At the GGA-PBE level, Pt2MnGa in Fm-3m shows a V/N of 15.0 A^3/atom. At the PBE+D3(BJ) level, trigonal Te in P3221 shows a V/N of 32.1 A^3/atom. In the lab, it shows a volume of 33.77 Å³/atom (diffraction). According to GGA-PBEsol, monoclinic Mo2SbS2 in #11 (-2% (001) biaxial strain) has a V/N of 18.0 A^3/atom. In the lab, unstrained Mo2SbS2 (P21/m) shows a volume of 18.68 Å³/atom (diffraction). According to PBE+D3(BJ), trigonal Sn3Ti2S5Se5 in #156 (+1.5% (0001) biaxial strain) has a V/N of 22.8 A^3/atom. According to PET-OMat-S (machine-learned potential), 2H-CuScO2 in P63/mmc (-1% biaxial strain in the (0001) plane) has a V/N of 12.9 A^3/atom. Experiment gives unstrained CuScO2 (P63/mmc) a volume of 12.78 Å³/atom (11 K, diffraction). At the SevenNet-l3i5 (machine-learned potential) level, trigonal Sn6CuAg5 in #164 shows a V/N of 23.2 A^3/atom. According to Tersoff (force field), monoclinic C2Si3 in #8 has a V/N of 12.0 A^3/atom. At the DFT-LDA level, monoclinic Al2In4B2Sb3As5 in #5 shows a V/N of 23.9 A^3/atom. According to DFT-LDA, rhombohedral bismuth antimonide in #160 (+1.5% [0001] uniaxial strain) has a V/N of 31.6 A^3/atom. According to PBE+D3, rhombohedral CdSiN2 in #160 (at a pressure of 16 GPa) has a V/N of 11.2 A^3/atom. At the PBE+D4 level, rhombohedral GaInAs2 in #166 (+1.6% (0001) biaxial strain) shows a V/N of 21.1 A^3/atom. According to GGA-PBEsol, rhombohedral NaCsO8I2 in #166 has a V/N of 18.4 A^3/atom.